First-principles data

When Mo3 O8 Zn2 (space group P2₁3) is calculated with HSE06 hybrid DFT, the theoretical band gap is 2.2 eV. Measurements on Mo3 O8 Zn2 (polar hexagonal A2Mo3O8 (kamiokite type), P63mc) find a band gap of 1.75 eV (single crystal, optical transmittance).
We ran r2SCAN, from the optical spectrum on S6 Ta2 Ti1 (space group P3̄1m) and found that its plasma energy of the free electrons is 3.80 eV.
When Br4 Rb2 Sn1 (space group Cmce) is calculated with r2SCAN+rVV10, the mean electron effective mass is 0.34 electron masses.
We ran r2SCAN meta-GGA on C1 Li3 (space group R3̄m) and found that its formation energy is 0.1 eV per atom.
We ran HSE06 hybrid DFT on O6 Te1 Ti2 (space group P2₁) and found that its theoretical least direct gap is 3.81 eV and its theoretical band gap with spin-orbit coupling is 3.71 eV.
When ZrTc3Ga2 (space group P-3m1) is calculated with r2SCAN meta-GGA, the largest atomic moment is 0.70 μB, the magnetisation is 0.27 T, the size of the spin polarisation at Fermi level is 19 % and the lead of parallel spins over the best other order is 14.6 meV per magnetic atom.
When Al7 Mg5 N18 Sc1 Si5 (space group P1) is calculated with r2SCAN meta-GGA, the formation energy is -1.5 eV per atom.
When Cu1 H2 P1 (space group P4₂22) is calculated with r2SCAN+rVV10, the formation energy is 0.0 eV per atom.